Computed values

We ran PET-MAD-S 1.6 (machine-learned potential) on Hg2AsBr in #160 (remark: without LO-TO splitting) and found that its top optical phonon is 202 cm⁻¹.

We ran DFT (PBE) on the indium aluminum nitride InAlN2 in #156 (remark: without LO-TO splitting) and found that its top optical phonon is 691 cm⁻¹.

When the platinum silicide Pt2Si in #139 is calculated with DFT (PBE) (remark: without LO-TO splitting), the top optical phonon is 322 cm⁻¹.

As measured, ZnO (P63mc) has a highest zone-centre phonon of 552 cm⁻¹ (the silent B1 mode, at 10 K, by inelastic neutron scattering, on a single crystal). We ran Tersoff (force field) on B3 ZnO (+2% (111) biaxial strain, out-of-plane dimension fixed) (remark: without LO-TO splitting) and found that its top optical phonon is 630 cm⁻¹.

When InTe-II (-2% [001] uniaxial strain) is calculated with DFT (PBE) (remark: without LO-TO splitting), the top optical phonon is 100 cm⁻¹.

We ran GFN1-xTB (tight binding) on the titanium molybdenum sulfide TiMoS4 in #187 (remark: doubtful: it relaxed to a cell whose proportions differ from the given one's by over 8%; without LO-TO splitting) and found that its top optical phonon is 394 cm⁻¹.

We ran SevenNet-l3i5 (machine-learned potential) on SrAl2PbO6 in P4/mmm (remark: without LO-TO splitting) and found that its top optical phonon is 648 cm⁻¹.

We ran PET-OMat-S (machine-learned potential) on Al2AsP in R3m (remark: without LO-TO splitting) and found that its top optical phonon is 408 cm⁻¹.

We ran PET-MAD-S 1.6 (machine-learned potential) on Hf2Ti2Si3Ge in #6 (remark: without LO-TO splitting) and found that its top optical phonon is 428 cm⁻¹.

We ran DFT (r2SCAN) on LiIn in Fd-3m (remark: without LO-TO splitting) and found that its top optical phonon is 282 cm⁻¹.

We ran EAM (force field) on W2Mo in P-3m1 (+3% biaxial strain in the (0001) plane) (remark: without LO-TO splitting) and found that its top optical phonon is 222 cm⁻¹.

When the magnesium hafnium zirconium oxide Mg4HfZrO8 in #12 is calculated with MACE-MPA-0 (machine-learned potential) (remark: without LO-TO splitting), the top optical phonon is 639 cm⁻¹.

When the strontium lead tin oxide SrPbSn2O6 in #123 is calculated with MACE-MPA-0 (machine-learned potential) (remark: without LO-TO splitting), the top optical phonon is 705 cm⁻¹.

We ran MACE-MPA-0 (machine-learned potential) on AlPO4 in #82 (remark: without LO-TO splitting) and found that its top optical phonon is 1085 cm⁻¹.

As measured, unstrained NbP (non-centrosymmetric body-centred tetragonal (NbAs type), I41md) has a highest zone-centre phonon of 389.2 cm⁻¹ (single crystal, 300 K, polarized micro-Raman). We ran DFT (PBE) on the niobium phosphide NbP in #109 (-1.5% [001] uniaxial strain) (remark: without LO-TO splitting) and found that its top optical phonon is 387 cm⁻¹.

In the lab, unstrained CdTe (F-43m) shows a highest zone-centre phonon of 141 cm⁻¹ (Raman scattering). When zinc-blende CdTe in F-43m (-0.5% uniaxial strain along [111]) is calculated with DFT (PBEsol) (remark: without LO-TO splitting), the top optical phonon is 142 cm⁻¹.

We ran SevenNet-l3i5 (machine-learned potential) on Hf2GeO6 in Immm (remark: without LO-TO splitting) and found that its top optical phonon is 660 cm⁻¹.

Experiment gives KZnF3 (Pm-3m) a highest zone-centre phonon of 408.1 cm⁻¹ (single crystal, infrared reflectivity at room temperature). We ran DFT (PBEsol) on perovskite KZnF3 in Pm-3m (remark: without LO-TO splitting) and found that its top optical phonon is 422 cm⁻¹.

We ran PET-MAD-S 1.6 (machine-learned potential) on α-TiPd (+1.5% [010] uniaxial strain) (remark: without LO-TO splitting) and found that its top optical phonon is 242 cm⁻¹.

When TiCu in P3m1 is calculated with EAM (force field) (remark: without LO-TO splitting), the top optical phonon is 285 cm⁻¹.

Experiment gives PbTe (Fm-3m) a highest zone-centre phonon of 31.7 cm⁻¹ (a transverse optical mode, at 300 K). We ran DFT (PBEsol) on altaite (PbTe) (remark: without LO-TO splitting) and found that its top optical phonon is 44 cm⁻¹.

We ran PBE+D3(BJ) on As2Sb2S3Te3 in #12 (remark: without LO-TO splitting) and found that its top optical phonon is 261 cm⁻¹.

When Al2SbAs in #115 is calculated with DFT (r2SCAN) (remark: without LO-TO splitting), the top optical phonon is 364 cm⁻¹.

When Hg2AsI in #160 is calculated with SevenNet-0 (machine-learned potential) (remark: without LO-TO splitting), the top optical phonon is 159 cm⁻¹.